{"compound": "Ti4Al", "space_group": "I4/m", "method": "HSE", "ΔE_f [eV per atom]": -0.2}
{"compound": "GaAl2P3", "space_group": "I-4m2", "system": "-2% biaxial strain parallel to (001)", "method": "DD-r2SCANH", "calculated electronic band gap [eV]": 2.2}
{"compound": "CaSnO3", "space_group": "R-3", "system": "-1% uniaxial strain along [11-20]", "method": "rigid-ion Morse (force field)", "strain energy [meV atom⁻¹]": 0.738, "uniaxial tensile stress (negative in compression) [GPa]": -1.776}
{"compound": "B2Al4P5As", "space_group": "P3m1", "system": "+0.75% biaxial strain in the (0001) plane", "method": "CHGNet 0.3.0 (machine-learned potential)", "cell volume per atom [Å³/atom]": 18}
{"compound": "Ag8Al", "space_group": "I4/mmm", "method": "SevenNet-l3i5 (machine-learned potential)", "remark": "without LO-TO splitting", "highest phonon wavenumber at q = 0 (without LO–TO splitting) [1/cm]": 165}
{"compound": "lutetium tantalate (LuTaO4)", "space_group": "Cmc21", "method": "OFR2", "calculated minimum direct band gap [eV]": 3.915}
{"compound": "stannite Cu2CdSiTe4", "space_group": "I-42m", "system": "-3% uniaxial strain along [100], other dimensions held", "method": "HSE", "remark": "without LO-TO splitting", "highest phonon wavenumber at q = 0 (without LO–TO splitting) [1/cm]": 380}
{"compound": "PdAu3", "space_group": "I4/mmm", "method": "DFT-LDA", "DOS within ~0.2 eV of E_F [states/eV per atom]": 0.321, "mean Fermi velocity ⟨v_F⟩ [10⁵ m/s]": 9.354}
{"compound": "GeSiO4", "space_group": "I41md", "system": "ε = +2% along [110], all other strain components zero", "method": "GW (G0W0 from r2SCAN)", "calculated electronic band gap [eV]": 5.8}
{"compound": "digallium pentatelluride (Ga2Te5)", "space_group": "I4/m", "system": "ε = +2.4% along [001], all other strain components zero", "method": "GGA-PBEsol", "remark": "doubtful", "average electronic part of the relative permittivity": 16.65, "long-wavelength refractive index n_∞ averaged over polarisation directions": 4.080}
{"compound": "Cr2FeAl", "space_group": "Pmmm", "system": "-1.2% biaxial strain parallel to (001)", "method": "PET-OMat-S (machine-learned potential)", "cell volume per atom [Å³/atom]": 12}
{"compound": "Hf2VN3", "space_group": "Immm", "method": "PET-OMat-S (machine-learned potential)", "shear modulus (VRH average) [GPa]": 119.4, "Young's modulus E in the Hill approximation [GPa]": 308.9, "VRH Poisson's ratio": 0.294, "aggregate compressional wave velocity V_P [km s⁻¹]": 5.990, "transverse sound velocity v_t of the polycrystalline aggregate [km s⁻¹]": 3.238, "Debye temperature from elastic constants [K]": 484.7}
{"compound": "Mg2ZnO3", "space_group": "I4/mmm", "system": "[001] axis strained uniaxially by +0.8%", "method": "AM05", "strain energy [meV atom⁻¹]": 0.414, "uniaxial tensile stress (negative in compression) [GPa]": 1.720}
{"compound": "Rh2ZnGe", "space_group": "P4/mmm", "method": "MACE-MPA-0 (machine-learned potential)", "lowest zone-centre optic mode frequency (negative when imaginary) [1/cm]": 94.11}
{"compound": "BeZn3SeTeS2", "space_group": "Pmm2", "method": "r²SCAN", "ΔE_f [eV per atom]": -0.8}
{"compound": "Ba3Sr", "space_group": "P4/mmm", "method": "GGA-PBEsol", "c-axis resistivity–mean free path product [10⁻¹⁶ Ω m²]": 31.73}
{"compound": "K2CuBi", "space_group": "Cmcm", "method": "GGA-PBEsol", "transverse sound velocity v_t of the polycrystalline aggregate [km s⁻¹]": 1.336, "Debye temperature from elastic constants [K]": 138.5}
{"compound": "half-Heusler sodium zinc antimonide", "method": "mTASK", "reciprocal of the direction-averaged inverse hole effective mass [mₑ]": 0.120}
{"compound": "Sc2MoAl5", "space_group": "I4mm", "method": "GGA-PBEsol", "cell volume per atom [Å³/atom]": 17}
{"compound": "CsHO", "space_group": "Cmc21", "system": "+3% biaxial strain in the (001) plane, other dimensions held", "method": "MACE-MPA-0 (machine-learned potential)", "remark": "doubtful; without LO-TO splitting", "highest phonon wavenumber at q = 0 (without LO–TO splitting) [1/cm]": 3675}
{"compound": "Ni2AuAg", "space_group": "Fm-3m", "method": "BEEF-vdW", "DOS within ~0.2 eV of E_F [states/eV per atom]": 1.488, "mean Fermi velocity ⟨v_F⟩ [10⁵ m/s]": 1.753, "degree of spin polarisation around E_F [%]": -60.92, "shear modulus (VRH average) [GPa]": 33.41, "Young's modulus E in the Hill approximation [GPa]": 92.18, "elastic stiffness coefficient c11 [GPa]": 136.3}
{"compound": "CuAg", "space_group": "P-6m2", "system": "on the lattice of PtAg", "method": "r²SCAN", "DOS within ~0.2 eV of E_F [states/eV per atom]": 0.298, "mean Fermi velocity ⟨v_F⟩ [10⁵ m/s]": 12.25}
{"compound": "ScGaN2", "space_group": "C2/m", "method": "r²SCAN", "calculated electronic band gap [eV]": 1.6}
{"compound": "2H-molybdenum ditelluride", "system": "ε = +2.25% along [1-100], all other strain components zero", "method": "r2SCAN+rVV10", "calculated minimum direct band gap [eV]": 0.994, "expt.": "unstrained MoTe2 (P63/mmc): smallest direct gap 1.03 eV (room-temperature photoluminescence)"}